First-principles data

According to PET-OMat-S (machine-learned potential), WGeSi (I4mm) (+2% biaxial strain in the (001) plane) has a strain energy Es of 14.66 meV/atom and an avg. in-plane stress (+ = tension) of 7.829 GPa.

At the DFT (PBEsol) level, Zn2NdSi2 (I4/mmm) shows a volume per atom of 17.3 Å^3/atom.

At the DFT (r2SCAN) level, InSc5N6 (P-6m2) shows a ρ of 4.276 g/cm³, an average nearest-neighbor distance ⟨dNN⟩ of 2.153 Å, a lattice parameter a of 3.729 Å, a c-axis lattice parameter of 13.66 Å and a ⟨dNN⟩ (Sc site, 4-fold coordination) of 2.173 Å.

According to RPBE, Co6Zr7 (R-3m) (on the lattice of Nb7Co6) has a DOS within ~0.4 eV of EF of 0.981 states/eV per atom.

At the PET-OMat-S (machine-learned potential) level, SnTi3 (Pm-3m) (remark: without LO-TO splitting) shows a highest phonon wavenumber at q = 0 (without LO–TO splitting) of 231 cm^-1.

According to DFT (PBEsol), Zr2NbO6 (Immm) has a ΔEf of -3.15 eV atom⁻¹.

According to DFT (PBEsol), α-cobalt (P6_3/mmc) (+2% biaxial strain in the (0001) plane) has a magnetic moment of 1.59 μB per atom. When unstrained Co (P63/mmc) is measured, the saturation moment per atom is 1.72 μB (from saturation magnetisation).

According to DFT (r2SCAN), NaInO (P4/mmm) (remark: doubtful: it includes the strain energy of another functional's geometry) has a ΔEf of -1.04 eV atom⁻¹.

At the DFT (PBEsol) level, anti-CdI2-type tantalum hemicarbide (+1% biaxial strain in the (0001) plane) shows a DOS within ~0.2 eV of EF of 0.241 states/eV per atom, a mean magnitude of the group velocity on the Fermi surface of 4.365 10⁵ m/s, a strain energy Es of 4.523 meV/atom and an avg. in-plane stress (+ = tension) of 5.611 GPa.

According to DFT (PBEsol), Al4FeHgSe8 (F-43m) (+1.5% biaxial strain in the (001) plane) has a volume per atom of 22.0 Å^3/atom.

According to optB88-vdW, beta′-ZnAg has an elastic stiffness c44 of 48.74 GPa and a Hill-averaged Poisson ratio of 0.398. Experiment gives it a C44 of 54.8 GPa (ultrasonic pulse-echo data of Matsuo 1980).

At the DFT (PBE) level, α-quartz silica (P3_221) shows a computed energy band gap of 5.60 eV. Experimentally, it has a band gap of 8.9 eV (hexagonal, direct).